Task: estimate the LAK result for MoAl in R-3m.
Answer: density of states within about 0.2 eV of the Fermi level 0.550 states/eV per atom and mean Fermi velocity 6.298 10⁵ m/s

Task: estimate the DFT (PBE) result for Ge2Si3O10 in C2 (+0.5% biaxial strain in the (001) plane).
Answer: lattice constant a 10.61 Å, lattice constant b 10.32 Å, lattice constant c 7.946 Å, density 1.945 g/cm³, mean distance to the nearest neighbour 1.657 Å and shortest distance from Si to its first shell of neighbours 1.621 Å

Task: estimate the GFN1-xTB (tight binding) result for V$_2$CN in R-3m.
Answer: volume 8.5 Å³ per atom

Q: What does DFT (PBE) give for a sheet of CaBr2?
A: The ionization potential is 7.60 eV.

Q: What does DFT (PBEsol) give for CoFe in Cm (ε_[100] = +2.4%, uniaxial)?
A: The longest distance from Fe to its first shell of neighbours is 2.446 Å and the mean transverse strain is -0.831 %.

Task: estimate the r2SCAN meta-GGA result for Pt$_2$SnSi in Pmn2$_1$ (+2% isotropic strain within the (001) plane).
Answer: longest distance from Pt to its first shell of neighbours 2.978 Å and strain normal to the (001) plane -2.138 %

Q: What does SevenNet-l3i5 (machine-learned potential) give for aluminum tantalate (AlTaO$_4$) in Cmmm?
A: The shear modulus (Hill average) is 110.8 GPa and the Young's modulus (Hill average) is 283.3 GPa.

Task: estimate the DFT (PBE) result for Ce$_3$Sn in Pm-3m.
Answer: density of states within about 0.2 eV of the Fermi level 2.751 states/eV per atom, mean Fermi velocity 1.583 10⁵ m/s, spin polarisation near the Fermi level 32.32 % and largest spin moment on one atom 0.584 μB

Task: estimate the DFT (PBEsol) result for polar orthorhombic zirconia ((001)-plane biaxial strain: +2%, cell clamped out of plane).
Answer: computed band gap 3.83 eV
As measured, unstrained ZrO2 (P21/c) has a band gap of 5.5 eV.

Q: What does DFT (PBEsol) give for Ti$_3$Pb in P6$_3$/mmc?
A: The density of states within about 0.2 eV of the Fermi level is 1.117 states/eV per atom.

Q: What does PBE+D3(BJ) give for Ga$_4$S$_3$Te$_3$ in Cm?
A: The formation energy is -0.41 eV per atom.

Task: estimate the WC result for Pt4Ga7Al in Amm2.
Answer: formation energy -0.60 eV per atom

Q: What does LAK give for HfGeSi$_2$O$_8$ in I-4m2?
A: The mean electron effective mass is 0.42 electron masses.

Task: estimate the PBE+U result for LiMn$_3$O$_4$ in C2/m.
Answer: net magnetic moment 0.62 μB per atom

Q: What does r2SCAN meta-GGA give for HfTa3O8 in R-3 (at 3 GPa)?
A: The density of states within about 0.4 eV of the Fermi level is 0.613 states/eV per atom.

Q: What does DFT (PBEsol) give for PtCuGa in F-43m?
A: The density is 11.79 g/cm³, the mean distance to the nearest neighbour is 2.467 Å, the lattice constant a is 5.697 Å and the mean distance from the Ga site to its 4 nearest neighbours is 2.467 Å.

Q: What does r2SCAN meta-GGA give for LiGaMo2O8 in P-1?
A: The volume is 13.0 Å³ per atom.
When it is measured, the volume is 12.93 Å³/atom (293 K, diffraction).

Task: estimate the DFT (PBEsol) result for zinc blende indium bismuthide (+3% isotropic strain within the (110) plane).
Answer: volume 38.9 Å³ per atom
Experimentally, unstrained InBi (P4/nmm) has a volume of 29.88 Å³/atom (diffraction).

Task: estimate the SevenNet-0+D3(BJ) (machine-learned potential) result for MgZn$_2$O$_3$ in P3m1 (ordered P3m1 structure with 17% unlike-atom pairs).
Answer: volume 12.1 Å³ per atom

Task: estimate the r2SCAN meta-GGA result for Zn3SeTe2 in I-4m2 (remark: without LO-TO splitting).
Answer: highest zone-center phonon frequency 206 cm⁻¹

Q: What does DFT (PBEsol) give for spinel CdGa2O4 in Fd-3m (-1% biaxial strain in the (001) plane)?
A: The volume is 11.4 Å³ per atom.

Task: estimate the DFT (PBEsol) result for InMnO$_3$ in P6$_3$/mmc (AFM, alternating (0001) planes).
Answer: density 6.309 g/cm³ and mean distance to the nearest neighbour 1.972 Å

Task: estimate the DFT (PBE) result for LiGeNbO$_5$ in Pnma.
Answer: lattice constant a 7.860 Å, lattice constant b 6.770 Å, lattice constant c 7.606 Å, density 4.143 g/cm³, mean distance to the nearest neighbour 1.811 Å and shortest distance from O to its first shell of neighbours 1.760 Å
Experimentally, LiGeNbO5 (Pnma) has a = 7.75, b = 6.713, c = 7.522 Å (on the paper's own axes).

Q: What does optB88-vdW give for Ge9Si2C5 in Pm?
A: The volume is 17.8 Å³ per atom.